alpha-SnSe (Pnma) by hybrid DFT (HSE06) -> calculated least direct gap 1.30 eV; vs experimental value: smallest direct gap = 1.07 eV (orthorhombic (GeS-type, Pnma), single crystal, 20 K, photoreflectance)
Ba2B6O13H4 (P21, no. 4) by DFT (r2SCAN) -> net moment 0.00 μB/atom
YCI (C2/m) by r2SCAN with spin-orbit coupling -> inversion energy by r2SCAN (negative if inverted) 1.69 eV
Al2Mo3Si4 (C2, no. 5) by DFT (r2SCAN) -> density 6.04 g/cm³, energy above competing phases 2 meV/atom, cohesive energy 5.19 eV/atom, states at Fermi level 0.49 per eV per atom
InGe3Si6 (I-4m2, no. 119), non-spin-polarized by DFT (r2SCAN) -> density 3.77 g/cm³, cohesive energy 4.15 eV/atom, states at Fermi level 0.08 per eV per atom
ScTa4C5 (I4/m) by DFT (r2SCAN) -> density 12.24 g/cm³, energy above competing phases 1 meV/atom, cohesive energy 8.18 eV/atom, states at Fermi level 0.24 per eV per atom
Bi3TeI (R3m, no. 160) by r2SCAN+rVV10 -> energy of formation -0.23 eV/atom
TaSi (Cmcm, no. 63) by DFT (r2SCAN) -> density 11.48 g/cm³, energy above competing phases 139 meV/atom, cohesive energy 6.75 eV/atom, states at Fermi level 0.47 per eV per atom
Sc3Dy2S6 (C2/c, no. 15) by DFT (r2SCAN) -> volume 20.6 Å³/atom
Mn2NaSbSe (I4mm, no. 107) by r2SCAN+rVV10, averaged at 300 K -> mean hole mass 0.41 mₑ
beta-MoMgO4 (C2/m, no. 12), gap: G0W0 by the Bethe-Salpeter equation (on r2SCAN's bands) -> binding energy of the lowest singlet exciton by the Bethe-Salpeter equation 2.290 eV, separation of the lowest singlet from the first that isn't dark 224 meV, height of the lowest singlet exciton above the lowest triplet 522.7 meV
AlAc3S6 (Cmc21, no. 36) by hybrid DFT (HSE06) -> calculated least direct gap 3.38 eV
Li2CaAs2 (I4/mmm) by DFT (r2SCAN) -> density 3.54 g/cm³, energy above competing phases 25 meV/atom, cohesive energy 3.14 eV/atom, states at Fermi level 0.09 per eV per atom
ScOBr (Pmmn, no. 59) by hybrid DFT (HSE06) -> calculated least direct gap 4.90 eV
Be2Tc (Fd-3m, no. 227) by isotropic Eliashberg theory in PBEsol -> superconducting temperature by isotropic Eliashberg theory 1.3 K
NaNbS2 (P-6m2) by hybrid DFT (HSE06) -> calculated least direct gap 1.83 eV